Computed values

Task: estimate the r2SCAN+rVV10 result for the GeIn2N4Zn(110) surface [Pmn21].
Answer: specific surface energy 1.63 J m-2

Task: estimate the DFT (PBEsol) result for C3Mo2Ta2 [C2/m].
Answer: volume per atom 11.7 Å³ per atom

Task: estimate the DFT (r2SCAN) result for the Au2In2Sr(113) surface [Pnma].
Answer: specific surface energy 0.71 J m-2

Q: What does DFT (r2SCAN) give for AgS3SrY [C2/m]?
A: The Eb (hydrogenic donor) is 32.5 meV, the effective Bohr radius of a hydrogenic donor is 13.5 Å and the static dielectric constant for point-charge screening is 16.5.

Q: What does DD-RSH-CAM with spin-orbit coupling give for BeCdTe2 [Pna21]?
A: The calculated smallest vertical gap relative to the band gap Eg, both from DD-RSH-CAM is 0.00 eV.

Q: What does r2SCAN+rVV10 give for N3Sc2Y [P-3m1]?
A: The incompressibility is 198 GPa.

Task: estimate the HSEsol result for Cs4P7S28Sc4Ta [P1].
Answer: calculated bandgap energy 2.96 eV

Q: What does DFT (r2SCAN) give for ErPt [Pnma]?
A: The mass per unit volume is 14.20 g/cm³, the decomposition energy (negative if stable) is -92 meV/atom and the total DOS at the Fermi energy is 0.52 per eV per atom.

Q: What does learned potential, on a structure that it relaxed and DFT didn't give for the L12-ordered AgAu3(111) surface?
A: The MLIP adsorption energy of CO at the MLIP-relaxed geometry, without DFT relaxation is -0.18 eV.

Task: estimate the DFT (r2SCAN) result for CeGa3Rh [Cmcm].
Answer: maximum atomic magnetic moment μ_max 0.92 Bohr magnetons, net magnetization 0.00 T, spin polarization ratio at the Fermi energy (absolute value) 0.00 % and E(lowest non-FM order) − E(FM) -5 meV per magnetic atom

Task: estimate the r2SCAN+rVV10 result for Zn2GeTe4 [I-42m].
Answer: elongation of the Wulff shape 1.08, flatness of the Wulff construction 1, weighted surface energy of the Wulff shape 0.41 J m-2, energy of formation of a 5 nm nanocrystal -0.204 eV/atom and sphericity of the equilibrium crystal shape 0.90

Task: estimate the r2SCAN, against HSE06's band edges result for a Ge atom occupying a S lattice site in BeS4Zn3 [R3m].
Answer: donor level below the CBM 2.80 eV, acceptor level position above Ev 2.06 eV and deepest defect level measured from the nearest band edge 1.77 eV

Task: estimate the DFT (r2SCAN) result for Ir2Zn2B [Cmcm].
Answer: shear modulus of elasticity 84 GPa and elastic modulus 222 GPa

Task: estimate the hybrid DFT (HSE06) result for Ge3Os2 [P-4c2].
Answer: calculated Eg^dir 1.37 eV

Task: estimate the DFT (r2SCAN) result for L12 Rh3V.
Answer: net spin moment 0.00 Bohr magnetons per atom

Task: estimate the r2SCAN+rVV10 result for HgLaMg [P-62m].
Answer: shear modulus of elasticity 23 GPa and elastic modulus 61 GPa

Q: What does hybrid DFT (HSE06) give for hexagonal gallium sesquisulfide?
A: The calculated Eg^dir is 2.93 eV and the calculated energy gap including spin-orbit interaction is 2.93 eV.
Measurements on Ga2S3 (Cc) find a band gap of 2.8 eV and a band gap of 3.2 eV.

Q: What does DFT (r2SCAN) give for the As2Ba2Cd(130) surface [Cmc21]?
A: The ionization potential (IP) is 3.24 eV.

Task: estimate the DFT (r2SCAN) result for Lu8Y7MoO18(O2)7 [Cm].
Answer: heat of formation -3.09 eV/atom

Task: estimate the DFT (r2SCAN) result for YCu6O8I [Fm-3m].
Answer: volume per atom 12.3 Å³ per atom

Task: estimate the hybrid DFT (HSE06) result for Ag2CdSSnTe3 [P1].
Answer: calculated Eg^dir 0.92 eV

Task: estimate the DFT (PBEsol) result for Ac3P2S [Immm].
Answer: mass per unit volume 7.35 g/cm³, decomposition energy (negative if stable) -6 meV/atom and total DOS at the Fermi energy 0.28 per eV per atom

Q: What does r2SCAN+rVV10 give for Cd2MgSe2Te [Cmc21]?
A: The heat of formation is -0.86 eV/atom.

Q: What does DFT (r2SCAN) give for As2Eu4O [I4/mmm]?
A: The volume per atom is 25.5 Å³ per atom.
When it is measured, the volume is 26.57 Å³/atom (diffraction).

Q: What does DFT (r2SCAN) give for FeSiY [P4/nmm]?
A: The net spin moment is 1.00 Bohr magnetons per atom.

Q: What does r2SCAN+rVV10 give for the BaMg2P2(10-11) surface [P-3m1]?
A: The depth of the conduction band minimum below the vacuum level in semilocal DFT is 2.32 eV and the ionisation energy I at the semilocal level is 3.77 eV.

Q: What does DFT (r2SCAN) give for Nb2CrB2 [P4/mbm]?
A: The volume per atom is 11.4 Å³ per atom.

Q: What does DD-r2SCANH with spin-orbit coupling give for HgSe2Te [C2/m]?
A: The calculated bandgap energy is 0.84 eV.

Task: estimate the r2SCAN+rVV10 result for ClCrTe [P3m1].
Answer: incompressibility 27 GPa

Q: What does DFT (r2SCAN) give for interstitial H in Hf3Ge [P42/n]?
A: The E_bind (single H interstitial) is 0.92 eV, the volume change on inserting one H atom is 1.7 Å^3 and the H-induced change in net cell magnetic moment (one atom added) is 0.00 Bohr magnetons.

Task: estimate the DFT (r2SCAN) result for Ba4CdO16Sn11 [Pm].
Answer: maximum eigenvalue of the hole effective-mass tensor 2.32 m0, energy separation between the highest and second-highest valence bands at the VBM k-point 0.19 eV, minimum VB1–VB2 splitting over states near the VBM 0.07 eV and splitting between the spin-up and spin-down valence band maxima 0.00 eV

Q: What does r2SCAN+rVV10 give for hexagonal nickel(II) selenide?
A: The net spin moment is 0.00 Bohr magnetons per atom.